First-principles data

Task: estimate the PET-MAD-S 1.6 (machine-learned potential) result for ordered Cd0.25Zn0.75S0.25Te0.75 (space group Pmm2).
Answer: mean atomic volume 27 Å³/atom

Q: What does r²SCAN+D3(BJ) give for ordered In0.625Ga0.375Se (space group P3m1)?
A: The mean atomic volume is 28 Å³/atom.

Task: estimate the optB88-vdW result for ordered AlSe0.75S0.25 (space group P3m1).
Answer: mean atomic volume 25 Å³/atom

Q: What does LDA give for WSiO4 (space group P-421m)?
A: The mean atomic volume is 9 Å³/atom.

When ZnS (P63mc) is measured, the volume is 19.81 Å³/atom (diffraction).
Q: What does SevenNet-0 (machine-learned potential) give for wurtzite ZnS (space group P63mc)?
A: The mean atomic volume is 20 Å³/atom.

Q: What does GFN1-xTB (tight binding) give for ordered Sn0.25Ge0.75 (space group Cmcm)?
A: The mean atomic volume is 26 Å³/atom.

Q: What does PBEsol give for FeAu7 (space group I4/mmm) (+1% uniaxial strain along [110])?
A: The mean atomic volume is 17 Å³/atom.

Q: What does LDA give for CdPbPF (space group P-6m2)?
A: The mean atomic volume is 25 Å³/atom.

Q: What does PBEsol give for ordered Sc0.5Al0.5N (space group P4/mmm)?
A: The mean atomic volume is 10 Å³/atom.

Task: estimate the LDA result for HfSi3O8 (space group R3m).
Answer: mean atomic volume 19 Å³/atom

Task: estimate the PBEsol result for LiBiTi2O6 (space group R3).
Answer: mean atomic volume 11 Å³/atom

Experimentally, LiV2O4 (Fd-3m) has a volume of 10.00 Å³/atom (295 K, diffraction).
Q: What does PBE give for LiV2O4 (space group P2/m)?
A: The mean atomic volume is 10 Å³/atom.

Task: estimate the PET-OMAD-S (machine-learned potential) result for Ge5C7 (space group Pmm2).
Answer: mean atomic volume 11 Å³/atom

Experimentally, VZn3 (Pm-3m) has a volume of 14.24 Å³/atom (diffraction).
Task: estimate the r²SCAN result for VZn3 (space group Pm-3m).
Answer: mean atomic volume 14 Å³/atom

Task: estimate the LDA result for YRh3C (space group Pm-3m).
Answer: mean atomic volume 14 Å³/atom

Q: What does PBE+D3(BJ) give for WSnS4 (space group P-3m1)?
A: The mean atomic volume is 20 Å³/atom.

Q: What does PBE+D3 give for Ga4TeSeS2 (space group P3m1)?
A: The mean atomic volume is 25 Å³/atom.

Q: What does PET-OMat-S (machine-learned potential) give for ordered In0.2Ga0.2Al0.6P (space group Imm2) (-2.4% biaxial strain in the (010) plane)?
A: The mean atomic volume is 21 Å³/atom.

Measurements on InSb (F-43m) at ambient pressure find a volume of 33.98 Å³/atom (diffraction).
Task: estimate the PBE result for zinc-blende InSb (space group F-43m) (at 4 GPa).
Answer: mean atomic volume 34 Å³/atom

Q: What does SevenNet-0 (machine-learned potential) give for In3Sn2 (space group Fmmm) (+2.4% biaxial strain in the (001) plane) (remark: doubtful: it relaxed to a cell whose proportions differ from the given one's by over 8%)?
A: The mean atomic volume is 28 Å³/atom.

In the lab, AlTaO4 (C2/m) shows a volume of 11.73 Å³/atom (diffraction).
Task: estimate the rSCAN result for AlTaO4 (space group P-4m2).
Answer: mean atomic volume 10 Å³/atom

Q: What does EAM (force field) give for Fe2Co2PtNi (space group P4mm) (+2.4% biaxial strain in the (001) plane)?
A: The mean atomic volume is 12 Å³/atom.

Task: estimate the PET-OMAD-S (machine-learned potential) result for GaAl2P3 (space group P3m1) (-1% biaxial strain in the (11-20) plane).
Answer: mean atomic volume 20 Å³/atom

Q: What does SevenNet-l3i5 (machine-learned potential) give for Mg5Zn2O7 (space group I4/mmm) (-1.2% uniaxial strain along [001])?
A: The mean atomic volume is 10 Å³/atom.

Q: What does PET-OMat-S (machine-learned potential) give for Y4Ga3AlN8 (space group P3m1)?
A: The mean atomic volume is 15 Å³/atom.

Q: What does PBE+D3(BJ) give for LiVNCl (space group P-6m2)?
A: The mean atomic volume is 11 Å³/atom.

Q: What does PBE give for TaSbO5 (space group I4mm)?
A: The mean atomic volume is 19 Å³/atom.

Task: estimate the EAM (force field) result for Co2Ag2Al3 (space group Cm) (-1% uniaxial strain along [001]) (remark: doubtful: it relaxed to a cell whose proportions differ from the given one's by over 8%).
Answer: mean atomic volume 15 Å³/atom

Task: estimate the PBEsol result for WNi2Al (space group Fm-3m) (at 12 GPa).
Answer: mean atomic volume 12 Å³/atom

Q: What does PBEsol give for BaSiCO (space group P3m1)?
A: The mean atomic volume is 16 Å³/atom.

Task: estimate the SevenNet-l3i5 (machine-learned potential) result for BaGa2Al2 (space group C2/m).
Answer: mean atomic volume 23 Å³/atom

Task: estimate the PET-OMAD-S (machine-learned potential) result for ordered CsGeCl1.5Br1.5 (space group P-4m2) (at 2 GPa).
Answer: mean atomic volume 29 Å³/atom